Computed values

Task: estimate the HSE result for Ag3Ni2F7 (space group I4/mmm) (external pressure of 16 GPa).
Answer: magnetization M 0.33 μ_B/atom

Task: estimate the r2SCAN+rVV10 result for C4H5N3O2 (space group P1) (+1.5% [100] uniaxial strain).
Answer: cell volume per atom 9.1 Å³/atom
Experimentally, unstrained C4H5N3O2 (P1) has a volume of 9.69 Å³/atom (105 K, diffraction).

Q: What does PET-OMat-S (machine-learned potential) give for Ba3LaZn4 (space group P4/mmm)?
A: The cell volume per atom is 32.6 Å³/atom.

Q: What does LC-ωPBE give for FrAgCu2S2 (space group C2/c) (C2/c ordering)?
A: The computed VBM–CBM gap is 7.27 eV.

Q: What does r²SCAN give for YSc2GaC (space group P4/mmm) (at the lattice parameters of YSc2AlC)?
A: The C33 is 210.8 GPa, the C44 is 69.04 GPa, the Poisson's ratio (Hill) is 0.160, the longitudinal sound speed in the polycrystalline material is 6.716 km s⁻¹, the S-wave velocity of the polycrystalline material is 4.273 km s⁻¹ and the Debye temperature from elastic constants is 515.7 K.

Q: What does GGA-PBEsol give for Nb2MoAl12 (space group Cm)?
A: The cell volume per atom is 16.5 Å³/atom.

Q: What does GGA-PBEsol give for lanthanum orthotantalate (space group Pbca) (biaxially strained by +1.2% in the (001) plane)?
A: The hole conductivity effective mass (directional harmonic mean) is 0.904 m₀, the E_strained − E_unstrained is 3.908 meV per atom and the mean in-plane stress (negative in compression) is 3.588 GPa.

Task: estimate the r2SCAN+D3(BJ) result for 3R-niobium disulphide (space group R3m) (under uniaxial strain of +3% in the [11-20] direction, other dimensions fixed).
Answer: Fermi velocity averaged over the Fermi surface 2.087 10⁵ m/s, E_strained − E_unstrained 9.391 meV per atom and uniaxial stress (tension positive) 5.121 GPa

Q: What does BEEF-vdW give for CaInF6 (space group Fm-3m) (-1.5% biaxial strain in the (001) plane)?
A: The computed VBM–CBM gap is 0.00 eV.

Q: What does HSE give for Ba2SeH2 (space group I4/mmm) (-1.6% uniaxial strain along [100])?
A: The unit-cell edge length c is 13.89 Å, the crystallographic density D_x is 4.935 g/cm3, the mean distance to the closest neighbouring atom is 2.792 Å, the minimum distance from Ba to its nearest neighbors is 2.621 Å, the maximum first-shell bond length around barium is 2.634 Å and the mean transverse strain ε_trans is 0.298 %.

Task: estimate the optB88-vdW result for Ca5Ir3S12 (space group P-62m) (+1.6% [1-100] uniaxial strain).
Answer: DOS within ~0.4 eV of E_F 0.682 states/eV per atom

Q: What does GW (G₀W₀@r2SCAN) give for lithium azide (space group R-3m) ([0001]–[1-100] shear strain: +3.38%)?
A: The computed minimum direct band gap is 7.730 eV.

Task: estimate the MACE-MPA-0 (machine-learned potential) result for FeCu2Zn (space group P4/mmm).
Answer: cell volume per atom 12.5 Å³/atom

Q: What does rMS-RPBEl give for BaAu2Bi4 (space group Cmmm)?
A: The DOS within ~0.2 eV of E_F is 0.483 states/eV per atom.

Q: What does HSE give for Sc4Hf2TlIn (space group P4/mmm)?
A: The DOS within ~0.4 eV of E_F is 0.771 states/eV per atom.

Q: What does HSE give for AgCuSn (space group I4/mmm)?
A: The DOS within ~0.2 eV of E_F is 0.252 states/eV per atom.